Calculated properties

Calculations on GaIn2Sb3 in Cm with SCAN yield a theoretical energy separation between the highest filled and lowest empty states of 0.059 eV.

Calculations on a (11-20) slab of Fe3Mn in P-6m2 (d_slab = 7.3 Å) with DFT (PBEsol) (remark: doubtful) yield a mean NN distance of 2.322 angstrom, a slab thickness between the outermost nuclei of 5.898 angstrom and a minimum atomic pair distance r_min of 2.281 angstrom.

With r2SCAN meta-GGA, we obtain for substitutional Si on the N site (Si(N)) (next to 1 In and 5 Sc) in InSc5N6 in C2/m (substituted fraction x = 1/12) (remark: doubtful: it includes the strain energy of another functional's geometry) an energy of substitution of 7.0 eV.

Calculations on KLi4TaO5 in P-1 with PW91 yield a theoretical band gap E_g of 4.6 eV.

Calculations on GaAl3Lu4O12 in R3 with DFT (PBE) yield a m_e* of 0.40 m_e.

Calculations on a (111) slab of antifluorite dilithium selenide (d_slab = 6.9 Å) with PBEsol+D3 yield an electron affinity χ of 1.0 eV.

Calculations on a neutral vacant Cu site (Va(Cu)) (site 3 of 3) in Cu7AgO4 in R-3m (24-atom supercell) with r2SCAN meta-GGA yield a theoretical largest energy gap near the Fermi level of 0.783 eV and a theoretical energy separation between the highest filled and lowest empty states of 0.000 eV.

Calculations on a (11-20) slab of ZnCaO2 in R-3m (d_slab = 8.0 Å) with BLYP+D3 (remark: doubtful: it includes the strain energy of another functional's geometry) yield a surface energy per unit area of 1.9 J/m².

With r2SCAN meta-GGA, we obtain for cadmium thioindate (CdIn2S4) in Ama2 a heat of formation of -0.8 eV/atom.

Calculations on a (110) slab of full-Heusler SnMnNi2 (d_slab = 4.2 Å) with DFT (PBEsol) yield an electronic density of states near the Fermi level (within about 0.2 eV) of 0.721 states/eV per atom, a spin polarization P close to the Fermi level of -17.68 % and a largest atomic spin magnetic moment of 3.601 Bohr magnetons.

With DFT (PBE), we obtain for CoCuGaAs in Pmn21 an electronic density of states near the Fermi level (within about 0.4 eV) of 0.449 states/eV per atom.

With DFT-LDA, we obtain for substitutional Sn on the Bi site (Sn(Bi)) (next to 6 Se) in laitakarite (Bi4Se3) (substituted fraction x = 1/16) (remark: doubtful: it includes the strain energy of another functional's geometry) an energy of substitution of -0.1 eV.

Calculations on a (001) slab of Hg2Mg in C2/m (d_slab = 6.8 Å) with DFT (PBEsol) yield a surface energy per unit area of 0.7 J/m².

Calculations on NbTa6C7 in Immm with rev-vdW-DF2 yield an electronic density of states near the Fermi level (within about 0.4 eV) of 0.322 states/eV per atom.

Calculations on NbTaLi2O6 in R3 with MACE-MPA-0 (machine-learned potential) yield a heat of formation of -2.7 eV/atom.

Calculations on Si substituting for Ga (site 1 of 2) in Ga2AlN3 in P63mc (1 in 12) with PET-OMat-S (machine-learned potential) yield an energy of substitution of -0.8 eV.

Calculations on a (0001) slab of CrSi2-type tantalum digermanide (d_slab = 4.5 Å) with r2SCAN meta-GGA yield an E_vac − E_F of 4.2 eV.

Calculations on a (110) slab of gallium(III) arsenide (GaAs) (d_slab = 6.1 Å) with DFT-LDA yield an electron affinity χ of 4.9 eV. As measured, the (110) surface of GaAs (F-43m) has an electron affinity of 4.07 eV (single crystal, (110) face, photoelectric threshold minus gap).

Calculations on a (010) slab of Ga3PAs2 in Imm2 (d_slab = 18.0 Å) with r2SCAN meta-GGA yield a valence band maximum below the vacuum level of 5.3 eV.

With DFT-LDA, we obtain for the (110) surface of Fe2CoCu in Pmmm (4.0 Å film) (remark: doubtful) an electronic density of states near the Fermi level (within about 0.2 eV) of 1.150 states/eV per atom and a spin polarization P close to the Fermi level of -52.78 %.

With DFT (PBE), we obtain for Sc3BiO4Se2 in Amm2 a D_calc of 5.798 g/cm3, a mean NN distance of 2.309 angstrom, a unit cell dimension a of 5.256 angstrom, a b-axis lattice constant of 5.252 angstrom, a c-axis length of 11.74 angstrom and an average distance between Bi and its 4 nearest neighbours of 2.346 angstrom.

With DFT (PBEsol), we obtain for a (110) slab of InScN2 in P4/mmm (d_slab = 9.1 Å) a valence band maximum below the vacuum level of 3.9 eV.

Calculations on BaAgCuO2 in C2/c with AM05 yield a hole effective mass (harmonic mean over directions) of 0.877 m_e.

Calculations on substitutional P on the O site (P(O)) (next to 1 W) in tungstic oxide (WO3) in P4/nmm (1-in-24 doping, with -0.8% equibiaxial strain parallel to (001)) with DFT-LDA (remark: doubtful: the moment doesn't fit the electron count, so bands are partly filled on this k-mesh) yield a M_tot per cell of 1.222 Bohr magnetons and a largest atomic spin magnetic moment of 0.301 Bohr magnetons.

Calculations on rock-salt sodium fluoride in Fm-3m with DFT (PBE) yield a static k value of 5. Experiment gives it a static permittivity of 5.08 (298 K).

With DFT (PBEsol), we obtain for a neutral vacant Ge site (Va(Ge)) (4-fold site) in γ-germanium(IV) nitride (28-atom supercell) a mean outward NN displacement Δr around the defect of 0.275 angstrom and a largest displacement of a host atom of 0.284 angstrom.

Calculations on substitutional S on the Cl site (S(Cl)) in matlockite PbFCl (substituted fraction x = 1/8) with PBE0@PBE yield a theoretical largest energy gap near the Fermi level of 2.255 eV, a theoretical energy separation between the highest filled and lowest empty states of 2.192 eV, a M_tot per cell of 1 Bohr magnetons and a largest atomic spin magnetic moment of 0.429 Bohr magnetons. As measured, undoped PbFCl (P4/nmm) has a band gap of 5.2 eV (single crystal, reflection spectroscopy).

Calculations on a (100) slab of NiCoGeSi in P2_1 (d_slab = 9.2 Å) with r2SCAN meta-GGA yield an E_vac − E_F of 4.8 eV.

Calculations on a neutral vacant Ge site (Va(Ge)) in Ge2CO2 in I-4m2 (25-atom cell, μ_i = μ_i(pure element)) with r2SCAN+D3(BJ) (remark: doubtful: it includes the strain energy of another functional's geometry) yield an E_f of 8.3 eV.

With HSE06 hybrid DFT, we obtain for a 2D sheet of WMo2SeS5 (remark: doubtful: it includes the strain energy of another functional's geometry) an alloy formation energy referenced to the corresponding Mo3SeS5 and W3SeS5 sheets of -2.106 meV atom⁻¹.

With WC, we obtain for a (11-20) slab of CuPt-ordered AlInP2 (d_slab = 10.1 Å) a theoretical smallest direct gap of 1.416 eV. In the lab, Al0.5In0.5P (alloy, F-43m) shows a smallest direct gap of 2.61 eV (film, 6e+17 carriers per cm³, p-type cladding layer in laser structure, photoreflectance).

With WC, we obtain for CuAu-ordered Ga2SbAs an atomic volume of 26 Å³/atom.